Computed values

r2SCAN gives Ca1 La1 Pd1 Zn2 in Imm2 (+1.2% biaxial strain parallel to (100)) a lattice constant a of 4.707 angstrom, a cell length b of 5.072 angstrom, a unit-cell parameter c of 9.556 angstrom, a density of 6.058 g/cm3, a mean NN distance of 2.775 angstrom and a minimum first-shell coordination distance d_min of La of 3.063 angstrom. r2SCAN predicts that CaTiSb2 in R3m has a lattice constant a of 4.097 angstrom, a unit-cell parameter c of 21.99 angstrom, a density of 5.166 g/cm3 and a mean NN distance of 2.901 angstrom. HSE06 gives MgCd3SSe3 in R3m (+2% biaxial strain in the (0001) plane) a lattice constant a of 4.351 angstrom, a unit-cell parameter c of 41.11 angstrom, a density of 4.661 g/cm3, a mean NN distance of 2.604 angstrom, a minimum first-shell coordination distance d_min of Mg of 2.581 angstrom and a longest Mg bond length in the first coordination shell of 2.621 angstrom. HSE06 predicts that Co1 K1 O2 in P4/nmm (+1% biaxial strain parallel to (001)) (remark: not the ground state) has a lattice constant a of 3.844 angstrom, a unit-cell parameter c of 7.936 angstrom, a density of 3.683 g/cm3, a mean NN distance of 2.056 angstrom, a minimum first-shell coordination distance d_min of O of 1.719 angstrom and a longest O bond length in the first coordination shell of 2.054 angstrom. As measured, unstrained Co1 K1 O2 (tetragonal, P4/nmm) has a = 3.81, c = 7.91 Å (powder diffraction) and a density of 3.65 g/cm³ (powder, directly measured, not X-ray density). r2SCAN gives Br1 H1 O1 Rb2 in P21/m a lattice constant a of 6.962 angstrom, a cell length b of 4.474 angstrom, a unit-cell parameter c of 8.927 angstrom, a density of 3.369 g/cm3, a mean NN distance of 2.142 angstrom and a conventional-cell β of 108.2 °. When Br1 H1 O1 Rb2 (P21/m) is measured, a = 6.918, b = 4.483, c = 8.85 Å (single crystal, single-crystal X-ray diffraction, on the paper's own axes). r2SCAN predicts that As1 Na2 P1 S4 in P1 ([001] axis strained uniaxially by +2%) has a lattice constant a of 5.598 angstrom, a cell length b of 5.765 angstrom, a unit-cell parameter c of 6.964 angstrom, a density of 2.468 g/cm3, a mean NN distance of 2.312 angstrom and a minimum first-shell coordination distance d_min of As of 2.176 angstrom. r2SCAN predicts that Nb1 Sn2 in I4/mcm has a lattice constant a of 6.954 angstrom, a unit-cell parameter c of 5.575 angstrom, a density of 8.138 g/cm3 and a mean NN distance of 2.903 angstrom. In experiments on Nb1 Sn2 (Fddd), the density is 8.08 g/cm³. r2SCAN gives BaSc2S2Se2 in Cccm a lattice constant a of 6.808 angstrom, a cell length b of 11.27 angstrom, a unit-cell parameter c of 11.11 angstrom, a density of 3.503 g/cm3, a mean NN distance of 2.610 angstrom and a mean bond length at the Ba site for 8-fold coordination of 3.353 angstrom. r²SCAN+D3(BJ) gives Br2 I1 La1 in Cmc21 ([100] axis strained uniaxially by -1%) a lattice constant a of 4.251 angstrom, a cell length b of 13.51 angstrom, a unit-cell parameter c of 9.628 angstrom, a density of 5.114 g/cm3, a mean NN distance of 3.070 angstrom and a minimum first-shell coordination distance d_min of I of 3.286 angstrom. r2SCAN gives Hf2 Nb1 Si2 Ta1 in Immm a lattice constant a of 3.777 angstrom, a cell length b of 3.859 angstrom, a unit-cell parameter c of 14.60 angstrom, a density of 10.72 g/cm3, a mean NN distance of 2.722 angstrom and a mean bond length at the Si site for 9-fold coordination of 2.754 angstrom. r2SCAN gives δ-NbNi3 (-0.8% biaxial strain parallel to (010)) a lattice constant a of 4.181 angstrom, a cell length b of 5.098 angstrom, a unit-cell parameter c of 4.475 angstrom, a density of 9.366 g/cm3, a mean NN distance of 2.498 angstrom and a minimum first-shell coordination distance d_min of Nb of 2.544 angstrom. When NbNi3 (Pmmn) is measured, a = 4.25, b = 5.11, c = 4.54 Å (diffraction, on the paper's own axes). HSE06 gives In2 O6 Sn1 Sr1 in R3 a lattice constant a of 5.604 angstrom, a unit-cell parameter c of 14.90 angstrom, a density of 6.536 g/cm3, a mean NN distance of 2.125 angstrom and a mean bond length at the In site for 6-fold coordination of 2.198 angstrom. PBEsol gives Ag2 Al1 As1 S4 in P1 (+0.8% biaxial strain parallel to (001)) a lattice constant a of 5.065 angstrom, a cell length b of 6.012 angstrom, a unit-cell parameter c of 6.412 angstrom, a density of 4.396 g/cm3, a mean NN distance of 2.325 angstrom and a minimum first-shell coordination distance d_min of S of 2.201 angstrom. HSE06+D3 gives H1 Se2 Y1 in Pmn21 a lattice constant a of 4.155 angstrom, a cell length b of 8.489 angstrom, a unit-cell parameter c of 5.617 angstrom, a density of 4.155 g/cm3, a mean NN distance of 2.141 angstrom and a mean nearest-neighbour (NN) separation for selenium of 2.141 angstrom. r2SCAN predicts that F6 I1 K1 in R-3 (remark: doubtful: two programs disagree under PBEsol) has a lattice constant a of 7.553 angstrom and a unit-cell parameter c of 7.583 angstrom. r2SCAN predicts that Ru1 Ta1 V1 W1 in P4mm ([110] axis strained uniaxially by -1.5%) has a lattice constant a of 3.100 angstrom, a unit-cell parameter c of 6.269 angstrom, a density of 14.24 g/cm3, a mean NN distance of 2.642 angstrom, a minimum first-shell coordination distance d_min of W of 2.609 angstrom and a longest W bond length in the first coordination shell of 3.266 angstrom.